Q: What does HSEsol give for HfZrTi2Se8 (Pmm2) (+5.4% shear strain between [100] and [010])?
A: The calculated direct band gap is 0.629 eV.

Q: What does B3LYP give for SnSi4C5 (P3m1) (+1.5% biaxial strain in the (11-20) plane)?
A: The calculated direct band gap is 3.650 eV.

Task: estimate the HSE06@PBE result for pyrochlore yttrium hafnate (Fd-3m) (-3% biaxial strain in the (001) plane).
Answer: calculated direct band gap 4.631 eV

As measured, SiC (cubic, F-43m) has a smallest direct gap of 6.0 eV (300 K).
Q: What does PBEsol give for 2H-SiC (P63mc) (started as wurtzite)?
A: The calculated direct band gap is 3.841 eV.

Experiment gives AlAs (F-43m) a smallest direct gap of 3.14 eV (zincblende, 300 K, transmission).
Q: What does HSE06@PBE give for zinc-blende aluminium arsenide (F-43m)?
A: The calculated direct band gap is 2.794 eV.

Q: What does WC give for a 2D slab of BiSbSe3?
A: The calculated direct band gap is 1.117 eV.

Task: estimate the r²SCAN result for ScInAlN3 (C2/m).
Answer: calculated direct band gap 2.527 eV

Q: What does PBE0@PBE give for WMo2S6 (P3m1) (-2% uniaxial strain along [11-20])?
A: The calculated direct band gap is 2.930 eV.

Q: What does HSE06@PBE give for Y2GeSiO7 (Cm) (+3% uniaxial strain along [001])?
A: The calculated direct band gap is 6.313 eV.

Q: What does PBEsol give for calcite-type indium(III) borate (R-3c)?
A: The calculated direct band gap is 3.265 eV.

Task: estimate the PBEsol result for Zn4SSeTe2 (Pm) (at 1.5 GPa).
Answer: calculated direct band gap 1.043 eV

Q: What does HSE06@PBE give for W2MoO9 (Cmmm) (+1% biaxial strain in the (010) plane)?
A: The calculated direct band gap is 2.522 eV.

Q: What does PBEsol give for ScInN2 (P4/mmm) (at 4.5 GPa)?
A: The calculated direct band gap is 1.051 eV.

Q: What does HSEsol give for InGaAlAs3 (Imm2)?
A: The calculated direct band gap is 1.010 eV.

As measured, SrTiO3 (Pm-3m) at ambient pressure has a smallest direct gap of 3.85 eV (spectroscopic ellipsometry at room temperature).
Q: What does r²SCAN give for tausonite (strontium titanium trioxide) (at 16 GPa)?
A: The calculated direct band gap is 2.706 eV.

Q: What does PBE+D2 give for Sc2Ge2Te5 (P-3m1)?
A: The calculated direct band gap is 0.718 eV.

Task: estimate the PBEsol result for CdZnC4N4S4 (I-4) (+2.4% uniaxial strain along [001], other dimensions held).
Answer: calculated direct band gap 3.731 eV

Task: estimate the LDA result for HfZrO4 (hafnium zirconate) (P-4m2).
Answer: calculated direct band gap 4.344 eV

When unstrained CdTeMoO6 (tetragonal, P-421m) is measured, the band gap is 3.59 eV.
Task: estimate the HSE06@PBE result for CdTeMoO6 (P-42_1m) (+2.4% biaxial strain in the (001) plane).
Answer: calculated direct band gap 4.758 eV

Task: estimate the GW (G0W0@PBE) result for ZrSnS3Se (P3m1) (at 1.5 GPa).
Answer: calculated direct band gap 2.021 eV

Q: What does r2SCAN0 give for ScGe2SbTe5 (P3m1) (+1% uniaxial strain along [1-100])?
A: The calculated direct band gap is 1.211 eV.

Task: estimate the PBEsol+D3(BJ) result for Zn3SSeTe (Cm).
Answer: calculated direct band gap 0.897 eV

In the lab, CdZn3Se4 (alloy, F-43m) shows a band gap of 2.46 eV (film, 15 K, photoluminescence).
Q: What does PBE give for CdZn3Se4 (Pmm2) (+1.2% biaxial strain in the (100) plane)?
A: The calculated direct band gap is 0.754 eV.

Experimentally, unstrained BaTiO3 (Pm-3m) has a band gap of 3.41 eV (thermal gap from high-temperature equilibrium conductivity (above 600 C), conductivity minimum vs PO2).
Task: estimate the r2SCANh result for cubic BaTiO3 (Pm-3m) (-0.8% biaxial strain in the (001) plane).
Answer: calculated direct band gap 3.063 eV

Q: What does PW91 give for TlAlH4 (P4/mmm) (remark: doubtful: the gap is so narrow that the bands may be crossed or inverted)?
A: The calculated direct band gap is 2.908 eV.

Q: What does HSE06 give for Pb2GeSiO8 (Cmm2) (+1.5% biaxial strain in the (010) plane, other dimensions held)?
A: The calculated direct band gap is 0.902 eV.

Task: estimate the r2SCAN+rVV10 result for Hf3Ge3N8 (R3).
Answer: calculated direct band gap 1.801 eV

Q: What does r2SCAN+SOC give for LaOH (Fddd) (at 12 GPa)?
A: The calculated direct band gap is 2.494 eV.

Task: estimate the r²SCAN result for Zr4S7Se (R3m).
Answer: calculated direct band gap 0.676 eV

In the lab, Ta2O5 (Amm2) shows a band gap of 4.0 eV (powder, diffuse reflectance).
Task: estimate the r2SCANh result for Ta2O5 (Pbam).
Answer: calculated direct band gap 4.177 eV

Q: What does PBEsol give for PbAl2HfO6 (I-42m) (at 5 GPa)?
A: The calculated direct band gap is 3.159 eV.

Task: estimate the rev-vdW-DF2 result for ScInBN3 (P-3m1).
Answer: calculated direct band gap 0.863 eV